Crystal, Space group, Functional, Result, measured
hafnium(IV) carbide, P3m1, LDA (VWN), density of states N(E) averaged over approximately E_F ± 0.2 eV 0.343 states/eV per atom, -
hcp hafnium metal, -, PBE, density of states N(E) averaged over approximately E_F ± 0.2 eV 0.797 states/eV per atom; Hill-averaged shear modulus G_H 55.46 GPa; polycrystalline Young's modulus (Hill) 142.2 GPa; stiffness matrix element C11 180.1 GPa; stiffness matrix element C12 73.62 GPa; stiffness matrix element C13 68.43 GPa, "shear modulus = 56 GPa (293 K), Young's modulus = 143 GPa (hcp), C11 = 188.1 GPa (hexagonal, single crystal, 298 K), C12 = 77.2 GPa (single crystal, 300 K), C13 = 66 GPa"